1. Ge3Si3N8 (space group Pm, monoclinic): DFT (LDA) theoretical band gap 3.25 eV
2. Zr2InC (space group P63/mmc), Mg substituting for In, under -3% of biaxial strain in the (0001) plane (on the ordered crystal's own axes), 25% Mg: DFT-PBEsol density of states within about 0.4 eV of the Fermi level 0.492 states/eV per atom
3. GaLuO3 (space group Cm, monoclinic): PBEsol0 theoretical band gap 4.20 eV
4. (0001) t-tellurium surface, slab thickness = 18.0 Å: BLYP ionization potential 4.83 eV [measured: Te (P3121): ionisation energy 4.9 eV (photoemission threshold)]
5. (11-20) AgCuAl2O4 surface (space group P-6m2, hexagonal), slab thickness = 7.3 Å: PBE+D4 ionization potential 4.64 eV
6. TiHfCN (space group I-4m2, tetragonal), titanium-site molybdenum, site fraction 1/8: r2SCAN+rVV10 (remark: doubtful: it includes the strain energy of another functional's geometry) substitution energy 2.48 eV
7. (1 0 0) TiIrO4 surface (space group Cmmm, orthorhombic), slab thickness = 12.7 Å: DFT (LDA) theoretical band gap 0.00 eV
8. Ba4ZrTiSn2O12 (space group I4/mmm): DFT-PBEsol energy of mixing from Ba2TiSnO6 and Ba2ZrSnO6 in the P4/mmm structure -2.433 meV/atom
9. B2 iron monoaluminide: DFT-PBEsol density of states within about 0.2 eV of the Fermi level 1.062 states/eV per atom, mean Fermi velocity 3.233 10⁵ m/s, spin polarisation near the Fermi level -73.09 %, largest spin moment on one atom 0.704 μB [measured: ordered moment 0 μB (for Fe)]
10. disodium selenite (space group P321, trigonal): MACE-MPA-0+D3(BJ) (machine-learned potential) volume 14.1 Å³ per atom [measured: Na2SeO3 (P21/c): volume 14.03 Å³/atom (293 K, diffraction)]
11. Ti3MoSi4 (space group Pmmm), neutral Ti vacancy (site 1 of 3), under -1.5% of biaxial strain in the (010) plane (on the ordered crystal's own axes), 32-atom cell, from the pure elements: DFT (r2SCAN) formation energy 1.61 eV
12. Mg2Zn2S3Se (space group P3m1), (11-20) surface, 7.9 Å film: r2SCANh electron affinity 2.83 eV
13. TiNb2CN2 (space group I4mm, tetragonal), neutral interstitial nitrogen, supercell of 30 atoms: DFT-PBE density of states within about 0.4 eV of the Fermi level 0.396 states/eV per atom
14. Sb4S3Te3 (space group C2/m, monoclinic): DFT-PBE hole mass (harmonic mean over directions) 0.354 m_e
15. TiTaAl6 (space group Cmmm, orthorhombic), tantalum-site niobium, site fraction 1/4: PET-OMAD-S (machine-learned potential) substitution energy -0.38 eV
16. GeTi3O8 (space group R3m, rhombohedral): AM05 (remark: doubtful: it includes the strain energy of another functional's geometry) formation energy -2.67 eV per atom
17. TiS (space group P-6m2): PET-OMat-S (machine-learned potential) formation energy -1.48 eV per atom [measured: TiS (P63/mmc): formation enthalpy -65 kcal/mol (298 K)]
18. (0 0 1) zirconium disilicide surface (space group Cmcm, orthorhombic), slab thickness = 7.4 Å: DFT-PBE mean distance to the nearest neighbour 2.527 Å, distance between the film's outermost nuclei 5.748 Å, shortest distance between two atoms 2.393 Å
19. Ti2TaNbRu4 (space group R-3m, rhombohedral), neutral antisite niobium on the ruthenium sublattice (next to 1 Nb, 3 Ta and 4 Ti), supercell of 32 atoms: DFT (r2SCAN) mean outward shift of the defect site's first shell of neighbours -0.015 Å, largest shift of a host atom 0.053 Å
20. rock-salt ScN (space group Fm-3m), (001) surface, 13.4 Å film: DFT-PBE (remark: doubtful: it includes the strain energy of another functional's geometry) surface energy 1.14 J/m²
21. Na2Li (space group P-3m1): DFT-PBEsol density 0.949 g/cm³, mean distance to the nearest neighbour 3.337 Å, lattice constant a 5.581 Å, lattice constant c 6.863 Å, mean distance from Li to its 8 nearest neighbours 3.414 Å, mean distance from Na to its 8 nearest neighbours 3.427 Å
22. YPtGa3 (space group I-4m2, tetragonal), neutral oxygen interstitial, supercell of 25 atoms: DFT-PBE density of states within about 0.4 eV of the Fermi level 0.358 states/eV per atom
23. CuNi2I6 (space group C2/m, monoclinic): PBE+D3(BJ) (remark: not the ground state) lattice constant a 17.04 Å, lattice constant b 3.872 Å, lattice constant c 7.800 Å, density 6.245 g/cm³, mean distance to the nearest neighbour 2.699 Å, β of the conventional cell 103.2 °
24. Pd5AuAl9 (space group P31m, trigonal), large pair separation: MS2 density of states within about 0.4 eV of the Fermi level 0.220 states/eV per atom
25. In3GaAs4 (space group P3m1, trigonal): PBE+D4 (remark: doubtful: it includes the strain energy of another functional's geometry) energy of mixing from InAs and GaAs in the P63mc structure 23.63 meV/atom
26. zirconium(IV) telluride (space group P-3m1, trigonal), 2D slab, 5-layer slab: PBE+D3(BJ) density of states within about 0.2 eV of the Fermi level 0.336 states/eV per atom
27. Suzuki-type Na6CdCl8: DFT (r2SCAN) (remark: doubtful: it includes the strain energy of another functional's geometry) formation energy -1.95 eV per atom
28. Ga6Se3Te2S, neutral selenium vacancy (site 2 of 2) in a sheet, supercell of 36 atoms: DFT-PBEsol (remark: doubtful) electron affinity 4.72 eV
29. SnGeO4 (space group P2/c), H substituting for O (next to 1 Ge and 2 Sn), 1 in 16: SCAN (remark: doubtful: it includes the strain energy of another functional's geometry) substitution energy 4.83 eV
30. aluminium antimonide, 2D slab: DFT (r2SCAN) work function 4.15 eV
31. Sn3SiS8, Sb substituting for Sn (site 2 of 2) in a sheet, 1 in 6: DFT-PBEsol substitution energy 0.95 eV
32. Sn2GeZnO4 (space group Pm, monoclinic): rVV10 mean distance from Sn to its 4 nearest neighbours 2.272 Å, mean distance from Ge to its 4 nearest neighbours 2.114 Å